DFT results

PBEsol run on rutile NbO2 (P42/mnm) finished: volume = 11.6 Å³/atom; vs expt.: NbO2 (I41/a): volume 11.68 Å³/atom (diffraction)
LDA run on La2ScAlO6 (C2/m, No. 12) finished: volume = 11.6 Å³/atom
PET-OMat-S (machine-learned potential) run on ordered Ta0.5Nb0.5ZrO4 (P-4m2, No. 115), at a pressure of 7.5 GPa finished: volume = 10.7 Å³/atom
MACE-MPA-0 (machine-learned potential) run on ordered Ba0.5Sr0.5HfO3 (P4/mmm, No. 123), -0.8% biaxial strain parallel to (001) finished: volume = 14.4 Å³/atom
PET-MAD-S 1.6 (machine-learned potential) run on CaPbH4 (P-6m2) (remark: doubtful: it relaxed to a cell whose proportions differ from the given one's by over 8%) finished: volume = 12.0 Å³/atom
PBE run on Mn6AuAlC2 (P4/mmm, No. 123) finished: volume = 11.6 Å³/atom
PBE run on ZrTi3O8 (P-4m2) finished: volume = 12.3 Å³/atom
LDA run on GaBSb2 (P-6m2, No. 187) finished: volume = 21.1 Å³/atom
EAM (force field) run on Fe2Pt3Ni3 (P4mm, No. 99), -1.5% biaxial strain parallel to (001) finished: volume = 12.2 Å³/atom
CHGNet 0.3.0 (machine-learned potential) run on ZrNbCN (P4/mmm, No. 123), uniaxial [001] strain of -0.5% finished: volume = 11.9 Å³/atom
LDA+U run on Mg2CrMoO8 (Amm2, No. 38), uniaxial [100] strain of -2.25% finished: volume = 11.9 Å³/atom
PBEsol run on ordered InP0.4As0.6 (Imm2, No. 44), +1.5% biaxial strain parallel to (010) finished: volume = 27.4 Å³/atom
PBE+D3(BJ) run on HfTiCl8 (P2), +3% uniaxial strain along [001] finished: volume = 26.8 Å³/atom
EAM (force field) run on TiTaCo6 (P4/mmm, No. 123) finished: volume = 12.5 Å³/atom
CHGNet 0.3.0 (machine-learned potential) run on CoNiSi4 (P4/mmm, No. 123), -1.5% biaxial strain parallel to (001) finished: volume = 12.9 Å³/atom
RPBE run on SnZrO3 (Pm-3m, No. 221), Pmmm initial structure finished: volume = 14.8 Å³/atom